BaCaMgTe₃ in Cmcm, No. 63, under biaxial strain of +1.5% in the (100) plane; vdW-DF3-opt2; cell volume per atom 34 Å3/atom
AlAg in Pmmn, No. 59; GGA-PBEsol; cell volume per atom 16 Å3/atom; vs lab value: AlAg (R-3m): volume = 17.18 Å³/atom (diffraction)
ordered Hf₀.₅Zr₀.₅Hg in P4mm, No. 99; HSE; cell volume per atom 21 Å3/atom
PbGeP₂ in I4̄2d, No. 122; r²SCAN; cell volume per atom 24 Å3/atom
CaRh₂TlSi in I4mm, No. 107, external pressure of 5 GPa; PET-MAD-S 1.6 (machine-learned potential); cell volume per atom 18 Å3/atom
NiAl in P213; EAM (force field); cell volume per atom 14 Å3/atom; vs lab value: NiAl (Pm-3m): volume = 11.96 Å³/atom (diffraction)
Cd₂AsI in I4̄2d, No. 122, external pressure of 2 GPa; CAM-B3LYP; cell volume per atom 33 Å3/atom
ordered RbKSe₀.₇₅S₀.₂₅ in Pm, No. 6; MACE-MPA-0 (machine-learned potential); cell volume per atom 36 Å3/atom